DFT results

[HSE06] Zn2SiO5 in Imm2: theoretical E_gap = 4.46 eV
[HSE06] TlBa₁₆Cu₃₁O₃₂ in C2/m, #12: theoretical E_gap = 2.37 eV
[HSEsol] Cu₈Mg₄Ge₄AsTe₁₅ in Cm, #8: theoretical E_gap = 0.00 eV
[HSE06] RbBO2 in R-3c: theoretical E_gap = 5.72 eV
[DD-r²SCANH with spin-orbit coupling] CeSiO4 in I41/amd: theoretical E_gap = 3.54 eV
[r2SCAN] chalcopyrite InGaP2 in I-42d: theoretical E_gap = 1.59 eV [measured: InGaP2 (alloy, F-43m): band gap 1.9 eV (295 K)]
[GW (G₀W₀@r²SCAN)] DySeF in P4/nmm, #129, start: r²SCAN (remark: 4f levels left out): theoretical E_gap = 2.29 eV
[HSE06] LiCoAsO4 in Pnma: theoretical E_gap = 4.00 eV
[HSE06] Bi3InO6 in Cmc21: theoretical E_gap = 3.17 eV
[HSE06] Ba₄PtTi₃O₁₂ in P3m1, #156: theoretical E_gap = 2.54 eV
[r2SCAN] PbAl₃₀SiN₃₂ in P-43m, #215, no spin: theoretical E_gap = 0.52 eV
[G0W0 with spin-orbit coupling] Zn2GeTe4 in I-4: theoretical E_gap = 0.95 eV
[HSE06] Sr3W2O9 in C2/c: theoretical E_gap = 4.45 eV
[r²SCANh] Ag₄SnSe₅ in I4/m, #87: theoretical E_gap = 0.00 eV
[an optimally tuned hybrid with spin-orbit coupling] Zn4Se3S in R3m: theoretical E_gap = 2.98 eV
[DD-r²SCANH with spin-orbit coupling] defect chalcopyrite CdGa₂Te₄: theoretical E_gap = 1.88 eV
[HSE06] Cd₄TeSe₃ in P-43m, #215: theoretical E_gap = 1.40 eV
[r2SCAN] CeZnPO in R-3m, #166: theoretical E_gap = 0.54 eV
[r2SCAN] 2H-LiNbSe₂: theoretical E_gap = 0.73 eV
[r²SCAN+rVV10] BaGa₂Te₂Se₂ in Cccm, #66: theoretical E_gap = 1.30 eV
[r2SCAN] Y₅Si₂Sb₂ in Cmce, #64: theoretical E_gap = 0.00 eV
[HSE06 with spin-orbit coupling] Ag₃AsSe₄ in I-42m, #121: theoretical E_gap = 0.53 eV
[HSE06] Sr₈Pd₂₃RuO₃₂ in I-4m2, #119: theoretical E_gap = 0.00 eV
[r2SCAN] HfTaMn in I4mm, #107: theoretical E_gap = 0.00 eV
[DD-RSH-CAM with spin-orbit coupling] Sr₂SiSe₄ in Ama2, #40: theoretical E_gap = 3.98 eV
[evGW0] Sr8Cr7O28(SeO4) in P1: theoretical E_gap = 5.89 eV
[r2SCAN] scheelite GdTaO₄: theoretical E_gap = 4.89 eV
[r2SCAN] ZrTaBe₄ in P6/mmm, #191: theoretical E_gap = 0.00 eV
[HSE06+D3] Bi3SbTe6 in R3m: theoretical E_gap = 0.51 eV
[r²SCANh] CuGa₃As₂Se₂ in P-4m2, #115: theoretical E_gap = 0.93 eV
[r²SCANh] Rb₁₆Li₈InAl₇H₄₈ in C2/m, #12: theoretical E_gap = 3.42 eV
[r²SCAN+rVV10] AgSb₂F₁₂ in P-1, #2: theoretical E_gap = 1.14 eV